Calculated properties

At the r2SCAN+D3(BJ) level, Sn2Ti3S5Se5 [P3m1] (remark: without LO-TO splitting) shows a highest Γ-point phonon frequency of 357 cm^-1.
At the DFT (PBEsol) level, Ag2HgI4 [P-42m] (remark: without LO-TO splitting) shows a highest Γ-point phonon frequency of 125 cm^-1.
At the r2SCAN meta-GGA level, hcp Sr [P63/mmc] (remark: without LO-TO splitting) shows a highest Γ-point phonon frequency of 94 cm^-1.
According to DFT (PBEsol), Zr4CdSiC2 [P-6m2] (remark: without LO-TO splitting) has a highest Γ-point phonon frequency of 571 cm^-1.
At the rev-vdW-DF2 level, ordered PTeSe0.5S0.5 [P-1] (remark: without LO-TO splitting) shows a highest Γ-point phonon frequency of 450 cm^-1.
At the PET-MAD-S 1.6 (machine-learned potential) level, CdS [P3121] (remark: without LO-TO splitting) shows a highest Γ-point phonon frequency of 303 cm^-1. Experimentally, CdS (F-43m) has a highest zone-centre phonon of 246 cm⁻¹ (film, 4.1 nm, 100 K, in situ resonant Raman).
According to DFT-LDA, SnMgPb2Se4 [P2/m] (+2.25% axial strain in the [010] direction) (remark: without LO-TO splitting) has a highest Γ-point phonon frequency of 189 cm^-1.
At the DFT-LDA level, ordered PbGe0.5Sn0.5 [P3m1] (remark: without LO-TO splitting) shows a highest Γ-point phonon frequency of 189 cm^-1.